trigonal BaBiSbO6 (#149), in the unit cell of BaBiAsO6 by r²SCAN => calculated bandgap 2.82 eV
hexagonal trilithium antimonide (#194), +3.6% (0001) biaxial strain by PBE0@PBE => calculated bandgap 1.70 eV [lab value: unstrained Li3Sb (α, Na3As type, P63/mmc): band gap 1.0 eV (thermal gap, approximate)]
triclinic BaSrH2Br4 (#1), ordering with P1 symmetry, 67% of pairs unlike by r²SCAN => E_form -1.94 eV/atom
rhombohedral Mg4Pt2PdIn (#166), in the unit cell of Mg4Pt2PdAg by PBEsol => elastic constant C33 231.0 GPa, elastic constant C44 36.26 GPa, VRH Poisson's ratio 0.351, longitudinal wave velocity of the polycrystalline aggregate 4.374 km s⁻¹, transverse sound velocity v_t of the polycrystalline aggregate 2.093 km s⁻¹, θ_D^el 278.7 K
triclinic C12H4I4Se2S4 (#2) by MS1 (remark: doubtful: it includes the strain energy of another functional's geometry) => E_form 0.29 eV/atom
tetragonal Ti2Nb3Ru5 (#123), at 2.5 GPa by r2SCAN+SOC => D(E) averaged from about 0.2 eV below to about 0.2 eV above E_F 0.867 states/eV per atom
rhombohedral Hg3ZnSTe3 (#160), under +1.8% shear between [11-20] and [0001] by SevenNet-0 (machine-learned potential) => E_strain -5.404 meV per atom, shear stress component 0.192 GPa
triclinic BeAg2GeTe3S (#1), in the unit cell of BeAg2SnTe3S by LDA => calculated min. direct gap 0.310 eV
skippenite (Bi2Se2Te) by HSEsol => calculated min. direct gap 1.261 eV, median energy of optical excitations 2.784 eV [lab value: Bi2Se2Te (alloy, R-3m): band gap 0.25 eV (ARPES at 10-80 K)]
orthorhombic carbon ditelluride (#62) by rVV10 => atomic volume 33.6 Å3/atom
CdNb2O6 (C2/m), -3.6% biaxial strain in the (001) plane, other dimensions held by HSE06 => onset of the high-absorption region (α ≥ 10/μm) 5.479 eV, power reflection coefficient at 589 nm 13.19 %, refractive index at 589 nm 2.140, optical constant k at λ = 589 nm 0.000, refractive index at 193 nm 3.002, optical constant k at λ = 193 nm 1.010
AlRuO3 (Pm-3m) by MACE-MPA-0 (machine-learned potential) => B_0 156 GPa
tetragonal CrRhAu (#129) by PBEsol (remark: not the ground state; doubtful) => E_form 0.08 eV/atom
monoclinic Cd5Be3S7Te (#8) by GLLB-SC => electron band mass 0.23 m0
ZrTi4Co (P4/mmm) by r²SCAN => cell length a 2.986 Å, unit-cell edge length c 11.34 Å, calculated density 5.612 g/cc, average nearest-neighbor distance 2.732 Å
PtS2F2 (C2/m), at 1.5 GPa by r2SCAN+rVV10 => calculated bandgap 0.00 eV
FeRh2Al3 (P4/mmm) by r²SCAN => elastic constant C33 374.2 GPa, elastic constant C44 132.6 GPa, VRH Poisson's ratio 0.243, longitudinal wave velocity of the polycrystalline aggregate 7.134 km s⁻¹, transverse sound velocity v_t of the polycrystalline aggregate 4.158 km s⁻¹, θ_D^el 590.1 K
triclinic Li2BeSiTe4 (#1), +1.5% (001) biaxial strain by HSE06 => calculated min. direct gap 1.397 eV
orthorhombic NbWRuCu5 (#25) by PBEsol (remark: doubtful: the average over energy may be far from the value at the Fermi level itself, and can even change the other way) => D(E) averaged from about 0.2 eV below to about 0.2 eV above E_F 1.027 states/eV per atom
hexagonal ScPd6In2 (#189) by r2SCAN+rVV10 => atomic volume 16.4 Å3/atom
rhombohedral ZnHfO3 (#148) by HLE17 => electron band mass 1.93 m0
orthorhombic KAg3ZrSe2S2 (#35), (001)-plane biaxial strain: +3%, cell clamped out of plane by vdW-DF3-opt2 => calculated min. direct gap 1.643 eV
Ta3Co4Al (P4/mmm) by MS0 => D(E) averaged from about 0.2 eV below to about 0.2 eV above E_F 0.422 states/eV per atom
Sn6H16O4P2 (P-1), +1.5% biaxial strain in the (100) plane, other dimensions held by HSE06+D3 => calculated bandgap 3.55 eV
monoclinic BePbPSb (#9) by PET-MAD-S 1.6 (machine-learned potential) => atomic volume 24.7 Å3/atom
NaCuCdS2 (P3m1), at 6 GPa by LDA (remark: doubtful: the gap is so narrow that the bands may be inverted) => hole effective mass (harmonic mean over directions) 0.232 m0
monoclinic TaZrW2C4 (#10) by PET-OMAD-S (machine-learned potential) => B_0 305 GPa
BeHgGeSe4 (I-4) by revM11 => calculated min. direct gap 5.952 eV
triclinic C14H12CoN2O10 (#2), at 2 GPa by LC-ωPBE => magnetic moment 0.08 μB/atom
hexagonal Laves phase PuOs2 by PBEsol => atomic volume 17.3 Å3/atom [lab value: PuOs2 (Fd-3m): volume 17.79 Å³/atom (diffraction)]
cubic SrCaFeSnO6 (#216) by LDA+U => D(E) averaged from about 0.2 eV below to about 0.2 eV above E_F 0.160 states/eV per atom, spin polarisation in the vicinity of the Fermi level 86.18 %, largest atomic spin magnetic moment 3.725 μB
rhombohedral Nb3Ru4In (#166), +0.75% (0001) biaxial strain by r2SCAN+D3(BJ)-ATM => D(E) averaged from about 0.2 eV below to about 0.2 eV above E_F 1.012 states/eV per atom, E_strain 2.121 meV per atom, average in-plane stress (tensile positive) 2.686 GPa